crystal; symmetry; system; theory; volume [Å³ per atom]; lab value
C6H6S6; P2_1/c; at p = 6 GPa; HSE06+D3; 10.9; C6H6S6 (P21/c) at ambient pressure: volume 14.51 Å³/atom (293 K, diffraction)